Calculated properties

| Formula | Space group | Functional | Result | experiment |
|---|---|---|---|---|
| α-MoO3 | Pnma | r2SCANh | unit cell dimension a 14.461 Å; b 3.663 Å; cell length c 3.915 Å | a = 13.867, b = 3.695, c = 3.957 Å (orthorhombic alpha-MoO3, powder, the setting, XRD Rietveld refinement, on the paper's own axes) |
| rock-salt KCl | Fm-3m | vdW-DF-cx | unit cell dimension a 6.293 Å | a = 6.293 Å (sylvite) |